DFT results

Formula, Symmetry, Case, Functional, Remark, Result, lab value
Ga3In3S2Se4, Cm, -, SevenNet-0+D3(BJ) (machine-learned potential), -, average volume per atom 26.1 Å3/atom, -
elemental lead (Pb), Im-3m, -, r2SCAN meta-GGA, doubtful: the cell is unstable against strain in DFT, elastic constant C11 28.36 GPa; elastic constant C12 52.15 GPa; elastic constant C44 16.72 GPa, -
Sc2BiTiO6, R32, -, r2SCAN meta-GGA, doubtful, density of states within about 0.2 eV of the Fermi energy 0.144 states/eV per atom; spin polarization near E_F 95.09 %, -
InPd, Pm-3m, pressurized to 3 GPa, DFT (PBEsol), -, unit-cell edge length a 3.226 angstrom; ρ_calc 10.94 g/cc; avg. NN distance r_NN 2.794 angstrom; smallest first-neighbour distance of palladium 2.794 angstrom; maximum first-shell bond length around palladium 2.794 angstrom; volume strain ε_V -2.036 %, "InPd (B2, Pm-3m) at ambient pressure: a = 3.25 Å"
SnSiC2, P-4m2, -, r2SCAN meta-GGA, doubtful: it includes the strain energy of another functional's geometry, formation energy from the elements 0.28 eV atom⁻¹, -
TiHf2Se6, -, atomically thin sheet, DFT (PBE), -, electron affinity χ 5.17 eV, -
Cd3Se2Te, P3m1, -, r2SCAN+D4, -, computed electronic band gap 0.49 eV, -
rock-salt cadmium(II) telluride, Fm-3m, -, revPBE, -, average volume per atom 29.5 Å3/atom, CdTe (F-43m): volume 34.01 Å³/atom (diffraction)